Calculated properties

Crystal	Space group	Case	lab value	Method	Remark	EA [eV]
IrSbS(010) surface	Pca21, no. 29	18.1 Å film	-	HSE06	-	4.37
HCoOCl(11-20) surface	P63mc, no. 186	6.6 Å film	-	HISS	-	3.21
Sb2SSe2	R3m	sheet, 2 layers	-	HSE03	doubtful	5.45
YGaN2	P3m1	(11-20) surface, 7.0 Å film	-	rSCAN	-	2.10
AgSbS2	P2/c	(001) surface, 5.4 Å film	-	r2SCAN	-	4.15
ordered AlP0.25As0.75(11-20) surface	P3m1, no. 156	4.0 Å film	-	SCAN+rVV10	-	3.67
BeZn3Te4	I-42m	(100) surface, 11.9 Å film	-	r2SCAN	-	4.37
ordered Cd0.8Hg0.2S0.2Te0.8(11-20) surface	R3m, no. 160	9.0 Å film	-	LDA	-	4.42
CsTlTe(11-20) surface	P3m1, no. 156	14.9 Å film	-	r2SCAN	-	1.77
2H-WS2	P63/mmc	sheet, 3 layers	WS2 (R3m): electron affinity = 3.62 eV (film, 1 layer, inverse photoemission with UPS)	rev-vdW-DF2	-	4.22
rocksalt gallium nitride(110) surface	-	13.4 Å film	GaN (wurtzite, P63mc): electron affinity = 4.1 eV (298 K)	r2SCAN	-	4.61
VInF3	C2/m	(010) surface, 8.0 Å film	-	HSEsol	-	3.70
thallium astatide(001) surface	Fm-3m, no. 225	7.0 Å film	-	PBEsol+SOC	-	3.30
Cd3S2Se(10-10) surface	P63mc, no. 186	10.9 Å film	-	HLE16	-	4.84
ordered YSc1.5Ga0.5N3(100) surface	C2/m, no. 12	6.9 Å film	-	r2SCAN	-	1.90
ordered In0.5Ga0.25Al0.25Te(100) surface	I-42m, no. 121	4.1 Å film	-	HSE06	-	4.49
cesium calcium bromide(110) surface	Cmcm, no. 63	12.4 Å film	-	r²SCAN+D3(BJ)	-	1.73
K3H2F(100) surface	Immm, no. 71	5.8 Å film	-	r2SCAN	-	0.43
potassium trifluorostannate(II)	R-3, no. 148	(10-11)-oriented surface, 21.4 Å film	-	HSE06	-	1.04
CdZn2O3(100) surface	I-4m2, no. 119	6.6 Å film	-	r2SCAN	-	4.71
Rb2CaBr4	C2/m	(010) surface, 10.8 Å film	-	HSE06	-	1.96
RbCl2F(110) surface	P4/mmm, no. 123	14.0 Å film	-	PBEsol	-	3.83
Cd2CuP2O8	P-1	(001) surface, 19.5 Å film	-	HISS	-	3.50
Rh2WO6(001) surface	P42/mnm, no. 136	18.0 Å film	-	rMS-RPBEl	-	3.84
BSe	R-3m	sheet, 2 layers	-	rev-vdW-DF2	-	3.14
GeTe2	-	(001) film, about 12 Å thick	-	LDA	-	5.09
LiAgC2(11-20) surface	P-6m2, no. 187	3.8 Å film	-	HSE06	-	3.12
BeAg2SnSe4(100) surface	I-4, no. 82	5.9 Å film	-	r2SCAN	-	5.30
Ba2MgBi2(110) surface	Cmc21, no. 36	19.2 Å film	-	rev-vdW-DF2	-	2.60
CdGa2GeO6(001) surface	C2/c, no. 15	10.5 Å film	-	PBEsol+D3(BJ)	-	5.45
InAl2P2Sb(11-20) surface	P3m1, no. 156	4.1 Å film	-	r2SCAN	-	3.61
Pb3SnSe4	-	film with its surfaces parallel to the (110) planes, about 12 Å thick ({100} on the underlying cubic axes)	-	PBEsol	-	3.59